{"compound": "cadmium stannate", "space_group": "Pbam", "experiment": "volume 12.51 Å³/atom (diffraction)", "method": "HSE06+D3", "volume [Å³ per atom]": 12.3}
{"compound": "beta-sodium ferrite", "experiment": "a = 5.672, b = 7.136, c = 5.377 Å (diffraction, on the paper's own axes)", "method": "revPBE+D3", "lattice constant a [Å]": 5.667, "lattice constant b [Å]": 7.083, "lattice constant c [Å]": 5.419}
{"compound": "K3B6O10Br", "space_group": "R3m", "system": "on the r2SCAN structure", "method": "hybrid DFT (HSE06)", "computed band gap [eV]": 6.65}
{"compound": "cubic SrF2", "space_group": "Fm-3m", "method": "PBE0", "computed least direct gap [eV]": 9.84}
{"compound": "barium zinc fluoride", "space_group": "Cmc21", "method": "HSE06+D3", "static dielectric constant": 12.0}
{"compound": "gadolinium hexaboride", "space_group": "Pm-3m", "method": "revPBE", "remark": "in its own antiferromagnetic order", "net magnetic moment [μB per atom]": 0.00}
{"compound": "γ′-trinickel aluminide", "experiment": "C44 125 GPa (L1_2, single crystal, 298 K)", "method": "BEEF-vdW", "elastic constant C33 [GPa]": 234, "elastic constant C44 [GPa]": 126, "elastic constant C66 [GPa]": 126}
{"compound": "chalcopyrite cadmium silicon phosphide", "method": "hybrid DFT (HSE06)", "remark": "without LO-TO splitting", "highest zone-center phonon frequency [cm⁻¹]": 489}
{"compound": "Rh2O3", "space_group": "R-3c", "system": "on the r2SCAN structure", "experiment": "band gap 1.4 eV (I)", "method": "an optimally tuned hybrid with spin-orbit coupling", "computed band gap [eV]": 1.52}
{"compound": "rock-salt lanthanum monosulfide", "experiment": "a = 5.84 Å (rock-salt)", "method": "BLYP", "lattice constant a [Å]": 5.991}
{"compound": "Zn2In2S5", "space_group": "R3m", "system": "on the r2SCAN+rVV10 structure", "experiment": "band gap 2.7 eV (IIIa, 300 K, direct, E perpendicular to c, absorption)", "method": "hybrid DFT (HSE06)", "computed band gap [eV]": 0.86}
{"compound": "K2CaC2O6", "space_group": "R-3m", "method": "revPBE", "formation energy [eV per atom]": -1.90}
{"compound": "B1 barium selenide", "experiment": "bulk modulus 41.5 GPa", "method": "vdW-DF2", "bulk modulus [GPa]": 34}
{"compound": "CsCdAuS2", "space_group": "Cmme", "method": "hybrid DFT (HSE06)", "formation energy [eV per atom]": -0.82}
{"compound": "Heusler Mn2VGa", "space_group": "Fm-3m", "experiment": "ordered moment 1.28 μB (for Mn, with roughly 8% anti-site disorder, at 6 K, by neutron diffraction), ordered moment 0.71 μB (for V, 295 K, neutron diffraction at room temperature)", "method": "vdW-DF3-opt2", "spin moment of Mn [μB]": 1.31, "spin moment of V [μB]": 0.67}
{"compound": "Na2CdGe2Se6", "space_group": "Cc", "method": "r2SCAN+rVV10", "cohesive energy [eV per atom]": 3.24}